{"compound": "BaIrCu2", "space_group": "R-3m", "system": "on the lattice of BaNiCu2", "method": "GGA-PBEsol", "elastic stiffness coefficient c13 [GPa]": 34.81, "elastic stiffness coefficient c33 [GPa]": 127.2, "elastic stiffness coefficient c44 [GPa]": 9.58, "Poisson's ratio (Voigt–Reuss–Hill average)": 0.367}
{"compound": "Heusler MnCo2Si", "system": "(001) biaxial strain, ε = +0.8%", "method": "GGA-PBEsol", "mass per unit volume [g/cm3]": 7.711, "mean nearest-neighbour distance [Å]": 2.413, "shortest Si–X distance (X in the first shell) [Å]": 2.413, "maximum distance from Si to its first-shell neighbors [Å]": 2.413, "strain perpendicular to the (001) plane [%]": -0.900}
{"compound": "LaAg2Zn", "space_group": "C2/c", "method": "r²SCAN", "density of electronic states g(E) within roughly 0.2 eV on either side of the Fermi level [states/eV per atom]": 0.467}
{"compound": "Ni7Ir", "space_group": "P4/mmm", "method": "SevenNet-0 (machine-learned potential)", "remark": "doubtful: the cell is unstable against strain in DFT", "elastic stiffness coefficient c11 [GPa]": 389.2, "elastic stiffness coefficient c12 [GPa]": 76.05, "elastic stiffness coefficient c13 [GPa]": 204.2, "elastic stiffness coefficient c33 [GPa]": 284.9, "elastic stiffness coefficient c44 [GPa]": 112.5}
{"compound": "InGaMgS4", "space_group": "R3m", "method": "GGA-PBEsol", "enthalpy of formation [eV per atom]": -0.79}
{"compound": "langasite-type Ba3Fe3Si2TaO14", "system": "FM configuration", "method": "SOGGA", "remark": "doubtful: the cell isn't fully relaxed", "volume per atom [Å^3/atom]": 14.2}
{"compound": "Nb5Mn4Ni", "space_group": "P4/mmm", "method": "PET-OMat-S (machine-learned potential)", "elastic stiffness coefficient c44 [GPa]": 52.57, "Poisson's ratio (Voigt–Reuss–Hill average)": 0.354, "aggregate compressional wave velocity VP [km/s]": 5.774, "vt (polycrystal) [km/s]": 2.747, "θD^el [K]": 377.1}
{"compound": "SiCl3", "space_group": "R-3", "method": "r2SCAN+rVV10", "hole effective mass mh* harmonically averaged over directions [m₀]": 2.512}
{"compound": "MgGeIn2O5", "space_group": "P3m1", "method": "HSE", "calculated band gap [eV]": 2.00}
{"compound": "Ge2Bi2Te5", "system": "atomically thin sheet", "method": "GGA-PBEsol", "E_vac − E_CBM [eV]": 4.17}
{"compound": "Cu2FeGeSe4", "space_group": "Pmn21", "method": "GGA-PBEsol", "remark": "not the ground state", "unit-cell parameter a [Å]": 7.798, "b-axis length [Å]": 6.715, "lattice parameter c [Å]": 6.450, "mass per unit volume [g/cm3]": 5.619, "mean nearest-neighbour distance [Å]": 2.377, "experiment": "Cu2FeGeSe4 (tetragonal, I-42m): density = 5.47 g/cm³ (calculated from X-ray cell)"}
{"compound": "silver aluminium sulfide (AgAlS2)", "space_group": "Pna21", "method": "AM05", "calculated band gap [eV]": 2.11, "experiment": "AgAlS2 (I-42d): band gap = 3.13 eV (single crystal, room-temperature gap)"}
{"compound": "Sc2S2Te", "space_group": "Immm", "system": "(001) biaxial strain, ε = +3%", "method": "AM05", "hole effective mass mh* harmonically averaged over directions [m₀]": 0.279, "strain energy per atom [meV per atom]": 16.62, "average of the two in-plane principal stresses (tension taken as positive) [GPa]": 3.533}
{"compound": "NiCuAl2", "space_group": "Imm2", "method": "MS-PBEl", "volume per atom [Å^3/atom]": 12.8}
{"compound": "RhPdNi2Si2", "space_group": "P4mm", "method": "GGA-PBEsol", "enthalpy of formation [eV per atom]": -0.75}
{"compound": "Zr3NbSe8", "space_group": "P-6m2", "method": "r²SCAN", "density of electronic states g(E) within roughly 0.4 eV on either side of the Fermi level [states/eV per atom]": 0.521}
{"compound": "K2SrPbGe2O7", "space_group": "P3", "method": "r²SCAN", "enthalpy of formation [eV per atom]": -1.99}
{"compound": "Li2ZnGeS4", "space_group": "Pmn21", "method": "DFT-LDA", "calculated band gap [eV]": 2.14, "experiment": "Li2ZnGeS4 (β, monoclinic, Pc): band gap = 3.49 eV"}
{"compound": "Cu2MoSe4", "space_group": "C2", "method": "rev-vdW-DF2", "remark": "doubtful: it relaxed to a cell whose proportions differ from the given one's by over 8%", "ΔE relative to the I-42m configuration [meV per atom]": 87.47}
{"compound": "Cs2Na2HfSe4", "space_group": "C222", "method": "GGA-PBEsol", "hole effective mass mh* harmonically averaged over directions [m₀]": 1.281}
{"compound": "SrLaF5", "space_group": "C2/c", "method": "r²SCAN", "mean La-site bond distance (CN = 8) [Å]": 2.406}
{"compound": "germanium carbide (GeC)", "space_group": "P3m1", "system": "at 20 GPa", "method": "GGA-PBEsol", "calculated band gap [eV]": 1.78}
{"compound": "In3Al3PSb5", "space_group": "Pmm2", "method": "HSE", "calculated band gap [eV]": 0.00}
{"compound": "Ac2HfN2S2", "space_group": "I4/mmm", "system": "+3% uniaxial strain along [001], other dimensions held", "method": "HSE", "average electron effective mass [m₀]": 0.40}